Calculated properties

compound & space group & functional & result & experimental value \\
\hline
InSiS$_3$ & R$\bar{3}$ & hybrid DFT (HSE06) & calculated least direct gap 2.85 eV; calculated band gap with spin-orbit coupling 2.20 eV & - \\
Ni4Al4O4(AsO3)(AsO4)3 & P1 & r2SCAN+U & calculated least direct gap 3.24 eV & - \\
Lu$_2$Bi$_2$In$_2$S$_9$ & P2$_1$/m & hybrid DFT (HSE06) & calculated least direct gap 2.68 eV; calculated band gap with spin-orbit coupling 2.11 eV & - \\
NaLiMgSnSe$_4$ & P2$_1$ & hybrid DFT (HSE06) & calculated least direct gap 2.78 eV; calculated band gap with spin-orbit coupling 2.68 eV & - \\
Li$_5$InTe$_3$ & P$\bar{3}$m1 & hybrid DFT (HSE06) & calculated least direct gap 1.95 eV; calculated band gap with spin-orbit coupling 0.82 eV & - \\
CaTe & P63/mmc & HSE06+D3 & calculated least direct gap 3.25 eV; calculated band gap with spin-orbit coupling 2.57 eV; density 3.69 g/cm³; energy above competing phases 241 meV/atom & CaTe (B1, Fm-3m): density = 4.33 g/cm³; CaTe (Fm-3m): optical gap = 4.1 eV \\
NaMg$_2$InTe$_4$ & I$\bar{4}$2m & hybrid DFT (HSE06) & calculated least direct gap 2.68 eV; calculated band gap with spin-orbit coupling 2.40 eV & - \\
In$_3$AlP$_4$ & P$\bar{4}$3m & hybrid DFT (HSE06) & calculated least direct gap 2.01 eV; calculated band gap with spin-orbit coupling 1.98 eV & In3AlP4 (alloy, P63mc): band gap = 2.05 eV (nanostructure, 300 K, cathodoluminescence) \\
BeWO4N2 & P63mc & hybrid DFT (HSE06) & calculated least direct gap 6.36 eV; calculated band gap with spin-orbit coupling 6.30 eV & - \\
CsTlMgSnO4 & R3 & hybrid DFT (HSE06) & calculated least direct gap 4.47 eV; energy above competing phases 70 meV/atom & - \\
CuBeAlO$_4$ & Pnma & r2SCAN+U & calculated least direct gap 1.25 eV & - \\
B$_2$O$_3$ & Pbcn & hybrid DFT (HSE06) & calculated least direct gap 10.82 eV & - \\
PbPtTeO$_6$ & P$\bar{3}$1c & DFT (r2SCAN) & calculated least direct gap 2.19 eV & - \\
RuSi2 & Cmce & hybrid DFT (HSE06) & calculated least direct gap 1.14 eV; calculated band gap with spin-orbit coupling 1.13 eV & - \\
ThGeO4 & I41/amd & HSEsol & calculated least direct gap 6.01 eV; calculated band gap with spin-orbit coupling 5.71 eV; density 7.27 g/cm³; energy above competing phases 8 meV/atom & density = 7.16 g/cm³ (zircon (β), X-ray density) \\
Ir$_3$Si$_5$ & P2$_1$/c & hybrid DFT (HSE06) & calculated least direct gap 1.52 eV & - \\
SnTa2O6 & C2/c & r2SCANh & calculated least direct gap 3.12 eV; density 8.14 g/cm³; energy above competing phases 11 meV/atom & - \\
MgZnSiO$_4$ & I2$_1$2$_1$2$_1$ & hybrid DFT (HSE06) & calculated least direct gap 5.48 eV & - \\
K$_2$FeSi$_3$O$_9$ & P$\bar{1}$ & r2SCAN+U & calculated least direct gap 0.62 eV & - \\
Mn6Sc2O9 & P-31m & hybrid DFT (HSE06) & calculated least direct gap 3.73 eV; density 4.82 g/cm³; energy above competing phases 65 meV/atom & - \\
Ca$_{16}$La$_7$BeSb$_8$O$_{48}$ & P1 & r2SCANh & calculated least direct gap 1.92 eV; density 5.11 g/cm³; energy above competing phases 85 meV/atom & - \\
K2 Mg1 Si1 Te4 & I$\bar{4}$2m, no. 121 & hybrid DFT (HSE06) & calculated least direct gap 2.03 eV; calculated band gap with spin-orbit coupling 1.89 eV & - \\
monazite-type SrSeO$_4$ & - & hybrid DFT (HSE06) & calculated least direct gap 5.99 eV & - \\
TlScSiSeS3 & P21 & hybrid DFT (HSE06) & calculated least direct gap 3.04 eV; calculated band gap with spin-orbit coupling 2.94 eV & - \\
NiHf$_3$S$_6$ & C2/m & hybrid DFT (HSE06) & calculated least direct gap 1.58 eV; calculated band gap with spin-orbit coupling 0.92 eV & - \\
RaSe$_3$S$_4$ & P3 & hybrid DFT (HSE06) & calculated least direct gap 2.22 eV & - \\
TlCuZrS$_3$ & Cmcm & hybrid DFT (HSE06) & calculated least direct gap 1.57 eV; calculated band gap with spin-orbit coupling 1.54 eV & - \\
Zn$_3$BeSe$_4$ & I$\bar{4}$2m & hybrid DFT (HSE06) & calculated least direct gap 3.03 eV; calculated band gap with spin-orbit coupling 2.89 eV & - \\
Al(PO$_3$NH$_3$)(SO$_4$) & P3 & hybrid DFT (HSE06) & calculated least direct gap 8.08 eV & - \\
Ba2BeIn2Se6 & Cc & hybrid DFT (HSE06) & calculated least direct gap 1.98 eV; calculated band gap with spin-orbit coupling 1.94 eV & - \\
K$_2$MoO$_4$ & C2/m & DFT (r2SCAN) & calculated least direct gap 4.94 eV & - \\
CsAlSi$_3$P$_4$ & P2$_1$/m & hybrid DFT (HSE06) & calculated least direct gap 2.28 eV; calculated band gap with spin-orbit coupling 2.08 eV & - \\